Crystal, Symmetry, Case, Theory, Remark, Result, measured
galena (PbS), Fm-3m, -, PBEsol, -, bulk modulus 60 GPa, "bulk modulus = 58.6 GPa (295 K, Voigt-Reuss-Hill average of measured elastic constants)"
O3-NaRhO2, R-3m, -, PBE0@PBE, -, computed band gap 3.8 eV, "band gap = 1.8 eV (298 K, UV-vis diffuse reflectance)"
Cd3STe2, "I-4m2, #119", -, LDA, -, computed band gap 0.4 eV, -
antifluorite Rb2Se, -, -, PBEsol, without LO-TO splitting, highest zone-center phonon 100 cm-1, -
Ruddlesden-Popper Sr2TiO4, "I4/mmm, #139", -, PBEsol, -, lowest optical phonon at the zone centre (negative if imaginary) 113.7 cm⁻¹; mean lattice thermal conductivity at 300 K 5.397 W/(m K); lattice thermal conductivity across the c axis at 300 K 5.739 W/(m K); lattice thermal conductivity along the c axis at 300 K 4.714 W/(m K); mean lattice thermal conductivity at 300 K with a single isotope of each element 5.415 W/(m K), "Sr2TiO4 (I4/mmm): thermal conductivity = 2.9 W/(m K) (film, 200 nm, along c, 295 K, time-domain thermoreflectance)"
rocksaline MgMoN2, -, under 16 GPa, HSE06@PBE, -, computed smallest direct gap 2.344 eV, -
NaCl-type LiH, -, -, PBE, -, computed smallest direct gap 2.974 eV, -
RbK3Br4, Pm-3m, -, PBEsol, -, bulk modulus 15 GPa, -